First-principles data

Calculations on TiNiSi-type MnCoGe with r2SCAN yield a volume of 13.0 Å³ per atom.
Calculations on Mg4CdHgSe6 [P1] with PBEsol yield a volume of 26.9 Å³ per atom.
With PBEsol, we obtain for monoclinic vanadium titanium carbide (VTi₅C₆) [C2/m] ((100)-plane biaxial strain: +1.5%) a volume of 9.9 Å³ per atom.
With MACE-MPA-0 (machine-learned potential), we obtain for monoclinic vanadium tungsten nitride (VW₃N₅) [Cm] (remark: doubtful: it relaxed to a cell whose proportions differ from the given one's by over 8%) a volume of 10.8 Å³ per atom.
Calculations on monoclinic C₄H₂₁NO₆ [P2₁/m] with rVV10 (remark: doubtful: the cell isn't fully relaxed) yield a volume of 7.8 Å³ per atom. Experiment gives C4H21NO6 (P21/m) a volume of 8.27 Å³/atom (100 K, diffraction).
With PBEsol+SOC, we obtain for HfTiNbSn [P4mm] (+1.6% biaxial strain in the (001) plane) a volume of 19.2 Å³ per atom.
Calculations on tetragonal Na₂CdGeS₄ [I4̄2m] with PET-MAD-S 1.6 (machine-learned potential) yield a volume of 25.0 Å³ per atom.
Calculations on MoCl3 [Pm-3m] with r2SCAN yield a volume of 27.2 Å³ per atom. Experimentally, MoCl3 (C2/c) has a volume of 22.32 Å³/atom (diffraction).
Calculations on tetragonal TaMo₇ intermetallic [P4/mmm] (under uniaxial strain of -1.6% in the [110] direction) with EAM (force field) yield a volume of 15.7 Å³ per atom.
With WC, we obtain for PbMg2SeTe2 [Cm] a volume of 35.0 Å³ per atom.
With PBEsol, we obtain for monoclinic Co₃Ni₃Ge₂Si₄ [Pm] a volume of 11.7 Å³ per atom.
With r2SCAN, we obtain for Sr2MgPb3 [Cm] a volume of 32.5 Å³ per atom.
Calculations on tetragonal barium magnesium nitride (Ba₂MgN₂) [I4/mmm] with r2SCAN yield a volume of 23.7 Å³ per atom.
With PBEsol, we obtain for tetragonal TiNi₂Pt intermetallic [P4/mmm] ((001)-plane biaxial strain: +3%) a volume of 12.8 Å³ per atom.
With BKS (force field), we obtain for alpha-quartz SiO₂ a volume of 12.7 Å³ per atom. Measurements on it find a volume of 12.58 Å³/atom (298 K, diffraction).
With r2SCAN, we obtain for monoclinic Ru₂Co₃Ni intermetallic [Pm] (at 1.5 GPa) a volume of 11.7 Å³ per atom.
Calculations on monoclinic C₆F₄I₂ [P2₁/c] (at 2 GPa) with HSE06+D3 yield a volume of 16.0 Å³ per atom. As measured, C6F4I2 (P21/c) at ambient pressure has a volume of 17.39 Å³/atom (180 K, diffraction).
Calculations on TiFeSb [P63mc] with r2SCAN (remark: doubtful) yield a volume of 17.3 Å³ per atom.
With r2SCAN, we obtain for monoclinic hafnium titanium nitride (HfTi₂N₃) [P2₁/m] a volume of 10.3 Å³ per atom.
Calculations on W4S7Te [P3m1] with rVV10 yield a volume of 19.5 Å³ per atom.
With optPBE-vdW, we obtain for trigonal ordered InP₀.₅As₀.₂₅Sb₀.₂₅ [P3m1] a volume of 30.0 Å³ per atom.
Calculations on cubic LiAu₂ intermetallic [Fd3̄m] with HSE06 yield a volume of 19.4 Å³ per atom.
With MACE-MPA-0 (machine-learned potential), we obtain for orthorhombic palladium iron boride (PdFe₅B₂) [Immm] a volume of 10.8 Å³ per atom.
Calculations on AgCuSnTe3 [P21/m] with SevenNet-l3i5 (machine-learned potential) yield a volume of 27.1 Å³ per atom.